DFT results

[DFT-r2SCAN] CuGaHf (space group P63/mmc, No. 194): cell parameter a = 4.195 Å, c-axis length = 6.287 Å, density = 10.81 g/cm^3, ⟨d_NN⟩ = 2.577 Å, average nearest-neighbor distance around Hf (CN = 14) = 2.924 Å
[DFT-PBEsol] BiLaLiNaSe4 (space group Pm, No. 6), 2 + 2 superlattice (remark: doubtful): electron band mass = 0.32 m_e
[DFT (LDA)] zinc-blende ScN (space group F-43m): K_0 = 158 GPa; vs lab value: ScN (Fm-3m): bulk modulus 221 GPa (powder, synchrotron XRD in a diamond anvil cell to 53.9 GPa)
[DFT-r2SCAN] PtRuV2 (space group Pmmm, No. 47), 4 + 4 superlattice: average nearest-neighbor distance around Ru (CN = 12) = 2.679 Å
[BEEF-vdW] CNTi4 (space group I-4m2, No. 119), 1 + 1 superlattice: mean atomic volume = 13.1 Å³/atom
[DFT-HSE06] Ag2BrClCsI (space group Pmmn, No. 59), 2 + 2 superlattice: calculated bandgap energy = 3.34 eV
[DFT-r2SCAN] Ga2Mn2Se5, sheet, two layers, parallel, Se over a deeper Se: calculated bandgap energy = 0.00 eV
[HISS] Yb2PdPtSb2 (space group P-4m2), 1 + 1 superlattice: mean atomic volume = 24.2 Å³/atom